With HSE, we obtain for IrMgBiKO₆ in R3 a calculated minimum direct band gap of 1.69 eV, a D_calc of 7.33 g/cc and an energy above the convex hull of competing phases of 49 meV per atom.
Calculations on InCuGe₂P₄ in P-42₁m with r²SCAN+rVV10 yield a calculated band-gap energy of 0.2 eV.
Calculations on Al₄AgGeSb₃ in P-43m with r²SCAN+D4 yield a formation energy of -0.1 eV per atom.
With r²SCAN, we obtain for Fe4Pt3Ga in I4/mmm a rigidity modulus of 83 GPa and a Young's modulus of 220 GPa.
Calculations on trivanadium tetrasulfide (V₃S₄) in Pnnm with r²SCAN yield a formation energy of -1.2 eV per atom.
With PBEsol+DMFT at 600 K, we obtain for RuNb3O10 in I4/mmm (double counting: following, bands: pbesol, kelvin: 600) a smaller of the magnetic-ion shares of the valence and conduction band edge states in DMFT, taken as 0 when no gap exists or a wide band sets it of 0.00 %.
With HSE, we obtain for Cd₂MgGe₃P₆ in I-42d a cell volume per atom of 22 Å3/atom.
Calculations on Mn₄KF₁₂ in R-3 with r²SCAN+U yield a formation energy of -2.9 eV per atom.
Calculations on Ge₃Si in Pmna with r²SCAN yield a formation energy of 0.0 eV per atom.
With PBEsol+DMFT at 600 K with a fixed double counting, paramagnetic, we obtain for Mn₃B in P4₂/n (double counting: fixed, bands: pbesol, kelvin: 600) a paramagnetic DMFT band gap of 0.0 eV, a mass renormalisation factor within DMFT of 2.53, a γ per formula unit (DMFT) of 36.9 mJ/(mol K²), a long-time local moment from DMFT of 1.28 Bohr magnetons and a largest instantaneous local magnetic moment along one axis from DMFT of 2.40 Bohr magnetons.
Calculations on Sr3Ti2ReO9 in P-3m1 with r²SCAN+U yield a D_calc of 6.27 g/cc and an energy above the convex hull of competing phases of 13 meV per atom.
With r²SCAN+rVV10, we obtain for Au2Se in Pn-3m a D_calc of 9.40 g/cc and an energy of cohesion of 3.30 eV per atom.
With r²SCAN, we obtain for Sc₃CuO₆ in P-1 a calculated band-gap energy of 1.1 eV.
Calculations on IrBiYSe₅ in P2₁/m with r²SCAN+rVV10 yield a cell volume per atom of 25 Å3/atom.
With r²SCAN, we obtain for KSiB₃ (0001) in R-3m a γ_surf of 0.9 J m⁻².
Calculations on Ti₂YO₅ in Cc with r²SCAN+U yield a formation energy of -3.4 eV per atom.
Calculations on BiMn₆Ba₄SbAs₆ in Immm with r²SCAN yield a D_calc of 5.94 g/cc, an energy above the convex hull of competing phases of 26 meV per atom, an energy of cohesion of 3.70 eV per atom and a D(E_F) of 0.04 per eV per atom.
Calculations on BiLa₂S₅ in P-1 with r²SCAN+rVV10 yield a cell volume per atom of 25 Å3/atom.
With r²SCAN+rVV10, we obtain for magnesium oxide (MgO) in P6₃/mmc a formation energy of -2.9 eV per atom. Experimentally, MgO (Fm-3m) has a formation enthalpy of -601.7 kJ/mol, or -3.118 eV/atom (298 K, Kubaschewski thermochemical tables).
With r²SCAN+rVV10, we obtain for the (02-21) surface of HgReCl6 in R-3 (remark: may be polar) a γ_surf of 0.4 J m⁻².
With r²SCAN+rVV10, we obtain for Pb2ZrTiO6 in P4mm a rigidity modulus of 53.1 GPa and a Young's modulus of 139 GPa. When PbZr0.5Ti0.5O3 (alloy) is measured, the shear modulus is 30 GPa (ceramic, sample possibly porous).
With derived from the filling of voids (a learned potential's choice of filling), we obtain for titanium diselenide (TiSe₂) in R-3m (element: Mg) a theoretical specific capacity for magnesium insertion of 233 mAh/g.
With HSE, we obtain for FeBaN₂ in Cmce a calculated band-gap energy of 1.4 eV.
With r²SCAN, we obtain for Co9Ge4B2 in I-42m a formation energy of -0.1 eV per atom.
With HSE, we obtain for RbFr₂Sb in F-43m a calculated band-gap energy of 0.9 eV.
Calculations on CoCuAsO₅ in P-1 with r²SCAN+U+rVV10 yield a D_calc of 5.89 g/cc and an energy above the convex hull of competing phases of 27 meV per atom.
With r²SCAN, we obtain for MoGaYO₆ in P2₁ a D_calc of 4.84 g/cc and an energy of cohesion of 5.90 eV per atom.
With r²SCAN, we obtain for Th₄Sr₂H₁₃ in Pmmm a rigidity modulus of 39 GPa and a Young's modulus of 101 GPa.
With r²SCAN, we obtain for MoZr₃N₅ in C2/m a magnetic moment of 0.0 Bohr magnetons per atom.
With r²SCAN, we obtain for Mg₄Si in P4/nmm a formation energy of 0.0 eV per atom.
With r²SCAN, we obtain for Ca3Y2Sb4 in Cmcm a formation energy of -1.2 eV per atom.
Calculations on VSc₃O₆ in R-3 with r²SCAN+U yield a spin-spiral energy gain over the lowest collinear state of 0.0 meV per magnetic atom, a canting angle from collinear alignment of the spin spiral's closest spins that rotate relative to each other of 0.00 ° and a spin-spiral rotation angle per unit length of 0 ° per nm.